DFT results

In2O3 (space group #164) | PBE (remark: doubtful) | average ε∞ 6.857 | long-wavelength index of refraction (isotropic average) 2.619; vs expt.: In2O3 (Ia-3): electronic permittivity = 4.5, refractive index = 2.0778 (at 643.8 nm, minimum-deviation prism)
B1 AlN | PBEsol | average ε∞ 5.152 | long-wavelength index of refraction (isotropic average) 2.270 | birefringence Δn (ne − no) 0.000; vs expt.: AlN (P63mc): electronic permittivity = 4.6; AlN (wurtzite, P63mc): refractive index = 2.15 (300 K, infrared)